| formula | symmetry | method | result | experimental value |
|---|---|---|---|---|
| Sm2Pd2In | P4/mbm | DFT-r2SCAN | mean Bader effective charge QB of Sm 1.50 e; mean Bader effective charge QB of Pd -1.25 e; mean Bader effective charge QB of In -0.50 e | - |
| La3As2O7Cl | P42/mnm | DFT-r2SCAN | effective mass of holes in the a–b plane 0.94 mₑ; mh* along c 4.0 mₑ | - |
| C2H3KN10O3 | P21/c | r2SCAN+rVV10 | hole mass mh at 13 degrees from [10−1] 4.0 mₑ; effective hole mass mh parallel to [101] 9.3 mₑ; m*h,b 39 mₑ | - |
| ErAcNpO6 | P-31c | DFT-r2SCAN | electron density-of-states effective mass 20 mₑ; effective density of states at the conduction band edge at 300 K 2.2e+21 cm^-3; spacing of the two lowest conduction bands in the spin channel of the CBM 0.00 eV; spin splitting between the conduction band edges 0.08 eV; hole density-of-states effective mass 21 mₑ; Nv at 300 K 2.5e+21 cm^-3 | - |
| Mg2NiGe2 | C2/m | DFT-r2SCAN | elastic tensor component C46 8.4 GPa | - |
| Cs2BeTe2 | Ibam | r2SCAN+rVV10 | electron density-of-states effective mass 1.5 mₑ; effective density of states at the conduction band edge at 300 K 4.6e+19 cm^-3; CB1–CB2 separation 0.04 eV; hole mass 1.4 mₑ; hole density-of-states effective mass 1.6 mₑ; Nv at 300 K 5.1e+19 cm^-3 | - |
| CaPd3Te | P2_1/m | DFT-r2SCAN | volume per atom 19.7 Å3/atom | - |
| Ta3V8Pt | R3m | DFT-r2SCAN | imaginary part of the dielectric constant due to interband transitions at 0.5 eV 69; imaginary part of the dielectric constant due to interband transitions at 0.75 eV 55; imaginary part of the dielectric constant due to interband transitions at 1 eV 48; imaginary part of the dielectric constant due to interband transitions at 1.25 eV 52; imaginary part of the dielectric constant due to interband transitions at 1.5 eV 42; imaginary part of the dielectric constant due to interband transitions at 2 eV 33 | - |
| C12H16N2O3 | P-1 | r2SCAN+rVV10 | volume per atom 8.5 Å3/atom | - |
| ZrPd9Sn2 | P4/mmm | DFT-r2SCAN | electric field gradient Vzz at Zr 0.88 ×10²¹ V/m²; asymmetry parameter of the electric field gradient at Zr 0.00; Zr quadrupolar coupling constant CQ (absolute value) 3.74 MHz; maximum zirconium nuclear quadrupole resonance (NQR) frequency 1.12 MHz | - |
| CsFeHfS3 | P-1 | r2SCAN shifted to the HSE06 gap | long-wavelength index of refraction 2.73; optical dielectric constant 7.44; 589 nm refractive index 2.87; birefringence in the long-wavelength limit 0.675; birefringence Δn at 589 nm 0.877; threshold energy for direct absorption of 1 per micrometer 0.97 eV | - |
| Zr3PdAu2Al3 | P-62m | DFT-r2SCAN | mean Bader atomic volume of zirconium 14.6 Å³; mean Bader atomic volume of palladium 29.7 Å³; mean Bader atomic volume of gold 30.5 Å³; mean Bader atomic volume of aluminum 9.9 Å³ | - |
| La9Mg5Ni4 | P4/mmm | DFT-r2SCAN | La 5d orbital occupancy per atom 2.5; occupied La 5d band center relative to the Fermi level -1.57 eV; La 4f orbital occupancy per atom 0.2; occupied La 4f band center relative to the Fermi level -1.23 eV; Ni 3d orbital occupancy per atom 8.8; occupied Ni 3d band center relative to the Fermi level -1.89 eV | - |
| Sr2Fe2O5 | Fmmm | DFT-HSE06 | computed minimum direct band gap 3.31 eV | Sr2Fe2O5 (Ima2): band gap = 2.0 eV (film, optical transmission edge) |
| Cs2MgSiS4 | Fddd | r2SCAN+rVV10 | energy spacing of the two uppermost valence bands 0.00 eV | - |
| LaOs2 | P63/mmc | DFT-r2SCAN | reflectivity (450 nm) 57 %; reflectivity (550 nm) 62 %; reflectivity (633 nm) 64 %; reflectivity (650 nm) 64 % | - |
| Zr8Ge2C3N3 | P-3m1 | DFT-r2SCAN | Zr 4d orbital occupancy per atom 2.7; occupied Zr 4d band center relative to the Fermi level -3.43 eV; Ge 4s orbital occupancy per atom 1.5; occupied Ge 4s band center relative to the Fermi level -8.80 eV; Ge 4p orbital occupancy per atom 2.8; occupied Ge 4p band center relative to the Fermi level -2.93 eV | - |
| AcPdPt2Ga2 | P-3m1 | DFT-r2SCAN | first-neighbor distance r(Pt–Ga) 2.54 Å; first-neighbor distance r(Pd–Ga) 2.76 Å; first-neighbor distance r(Ac–Pt) 3.27 Å | - |
| Cu(H3PO4)2(H2PO4)2 | P-1 | r2SCAN+rVV10 | net spin moment 0.00 μB/atom | - |
| LaPdSb | P6_3/mmc | r2SCAN+rVV10 | mean Bader effective charge QB of La 1.62 e; mean Bader effective charge QB of Pd -0.83 e; mean Bader effective charge QB of Sb -0.79 e | - |
| Li2Rh2GeO6 | C2/m | DFT-HSE06 | computed band gap 3.72 eV | - |
| Cs2NiCl6 | Fm-3m | r2SCAN+U+rVV10 | electric field gradient Vzz at Cs 0.00 ×10²¹ V/m²; electric field gradient Vzz at Ni 0.00 ×10²¹ V/m²; electric field gradient Vzz at Cl 27.7 ×10²¹ V/m²; asymmetry parameter of the electric field gradient at Cl 0.00; Cl quadrupolar coupling constant CQ (absolute value) 54.7 MHz; maximum chlorine nuclear quadrupole resonance (NQR) frequency 27.4 MHz | - |
| Na2Pd6P | Fm-3m | DFT-r2SCAN | ε′(633 nm) -5.1; imaginary part of the relative permittivity at 633 nm 9.6 | - |
| Ti4AuC2P | P-6m2 | DFT-r2SCAN | ε′(633 nm) 2.0; imaginary part of the relative permittivity at 633 nm 13 | - |